First-principles data

[r²SCAN+rVV10] rhombohedral CdIn4P4S (R3m): bulk modulus = 69 GPa
[DFT (r2SCAN)] Mn3NSn antiperovskite: bulk modulus = 90 GPa
[DFT (r2SCAN)] monoclinic CdCu2GeSeTe3 (Cm): bulk modulus = 54 GPa
[DFT (r2SCAN)] rhombohedral discandium carbide (R-3m): bulk modulus = 85 GPa
[r²SCAN+rVV10] tetragonal InPd5Se2 (I4/mmm): bulk modulus = 60 GPa
[DFT (r2SCAN)] SmGa3(BO3)4 (R32): bulk modulus = 195 GPa
[DFT (r2SCAN)] tetragonal CuRu2Y3 (P4/mmm): bulk modulus = 97 GPa
[DFT (r2SCAN)] K4Bi2O5 (P-1): bulk modulus = 31 GPa
[r²SCAN+rVV10] hexagonal Ge3Mn5 (P63/mcm): bulk modulus = 116 GPa
[DFT (r2SCAN)] orthorhombic Ac3GeSe2 (Immm): bulk modulus = 60 GPa
[DFT (r2SCAN)] tetragonal Ag2BeSe4Sn (I-4): bulk modulus = 56 GPa
[r²SCAN+U] α-sodium manganese(III) oxide (C2/m): bulk modulus = 105 GPa
[r²SCAN+rVV10] rhombohedral MgOSc2 (R-3m): bulk modulus = 83 GPa
[DFT (r2SCAN)] orthorhombic Sc5Si2Te2 (Cmce): bulk modulus = 76 GPa
[DFT (r2SCAN)] hexagonal InN2Ti3 (P63/mmc): bulk modulus = 179 GPa
[DFT (r2SCAN)] LiPd6Te (Fm-3m): bulk modulus = 141 GPa
[DFT (r2SCAN)] cubic PRhSr (P213): bulk modulus = 95 GPa
[DFT (r2SCAN)] alpha-trititanium pentaoxide: bulk modulus = 195 GPa
[DFT (r2SCAN)] monoclinic CsInS2 (C2/c): bulk modulus = 25 GPa
[DFT (r2SCAN)] monoclinic ordered CuInSe1.5S0.5 (C2): bulk modulus = 64 GPa
[DFT (r2SCAN)] orthorhombic ordered Cd0.75Zn0.25O (Pmn21): bulk modulus = 116 GPa
[DFT (r2SCAN)] monoclinic C3Hf8N2 (C2/m): bulk modulus = 183 GPa
[DFT (r2SCAN)] monoclinic BaCrF7 (P21/c): bulk modulus = 15 GPa
[DFT (r2SCAN)] orthorhombic lutetium molybdate: bulk modulus = 31 GPa
[DFT (r2SCAN)] orthorhombic CdS2Sr (Pnma): bulk modulus = 50 GPa
[DFT (r2SCAN)] Sr2IrO4 (I41/acd): bulk modulus = 142 GPa; vs measured: bulk modulus 162 GPa (20 K, synchrotron powder XRD in a diamond anvil cell with helium)
[r²SCAN+rVV10] MgCd7Te8 (F-43m): bulk modulus = 42 GPa
[DFT (r2SCAN)] tetragonal Ir3LiPu4 (I4/mcm): bulk modulus = 97 GPa
[DFT (r2SCAN)] CuMn2S4 (Fd-3m): bulk modulus = 88 GPa
[DFT (r2SCAN)] hexagonal C2Hf2InTa (P63/mmc): bulk modulus = 173 GPa
[DFT (r2SCAN)] tetragonal Li2MnSe4Sn (I-4): bulk modulus = 34 GPa
[r²SCAN+rVV10] monoclinic copper dibromide (C2/m): bulk modulus = 21 GPa